DFT results

Q: What does PBEsol give for MgZnHgO3 (space group P2/m) (+2% uniaxial strain along [001])?
A: The mean atomic volume is 11.8 A^3/atom.

Q: What does PBEsol give for TaGe (space group Cmcm, No. 63)?
A: The mean atomic volume is 16.4 A^3/atom.

Q: What does PBEsol give for NaYAs2O7 (space group C2) (-1% uniaxial strain along [100])?
A: The mean atomic volume is 14.3 A^3/atom.

Q: What does MS0 give for Ti₂TaC₃ (space group P-3m1, No. 164)?
A: The mean atomic volume is 10.5 A^3/atom.

Q: What does HSE06 give for Na₂CdI₄ (space group I-42m, No. 121)?
A: The mean atomic volume is 48.8 A^3/atom.

Q: What does MACE-MPA-0 (machine-learned potential) give for YLuInO₂ (space group I4mm, No. 107)?
A: The mean atomic volume is 20.4 A^3/atom.

Q: What does PET-MAD-S 1.6 (machine-learned potential) give for wurtzite aluminum antimonide (space group P6₃mc, No. 186) (-1.5% equibiaxial strain in (0001))?
A: The mean atomic volume is 28.9 A^3/atom.
In the lab, unstrained AlSb (F-43m) shows a volume of 28.86 Å³/atom (diffraction).

Q: What does r2SCAN+D3(BJ) give for Ba2LaTaS6 (space group R-3)?
A: The mean atomic volume is 26.8 A^3/atom.